| Formula | Space group | Case | Method | Atomic volume [Å^3/atom] | experimental value |
|---|---|---|---|---|---|
| orthorhombic Ag4Al | No. 71 | at p = 5 GPa | HSE06 | 16.4 | - |
| monoclinic Ag2SiS3 | No. 9 | uniaxial [010] strain of -2% | HISS | 21.2 | - |
| monoclinic VAg4 | No. 12 | - | PET-OMat-S (machine-learned potential) | 17.4 | - |
| trigonal Hf5S3Se5Te2 | No. 156 | - | r²SCAN+D3(BJ) | 25.4 | - |
| monoclinic InGaAlAs3 | No. 8 | - | r2SCAN | 24.6 | - |
| AlIn4P4Sb | P1 | - | r2SCAN | 26.2 | - |
| PbHgSTe | Cm | - | PET-MAD-S 1.6 (machine-learned potential) | 29.6 | - |
| Al2PSb | R3m | -4.5% biaxial strain in the (10-10) plane | r²SCAN+rVV10 | 23.1 | - |
| La2AgSi | Pmmm | - | optB88-vdW | 26.5 | - |
| Zr2CoSi2 | C2/m | -0.8% uniaxial strain along [010] | r²SCAN+rVV10 | 15.7 | - |
| tetragonal KAlO2 | No. 122 | - | MACE-MPA-0 (machine-learned potential) | 15.0 | KAlO2 (Pbca): volume 14.35 Å³/atom (300 K, diffraction) |
| tetragonal Mg2SiTe4 | No. 121 | - | vdW-DF | 36.7 | - |
| LaYSbSe | P2/m | - | HSE06 | 29.2 | - |
| PtPd3 | Cmmm | - | PBEsol | 14.6 | - |
| monoclinic Mg4GeSe3S2 | No. 8 | - | WC | 20.1 | - |
| trigonal GaAl2Sb3 | No. 156 | at p = 2 GPa | LDA | 27.2 | - |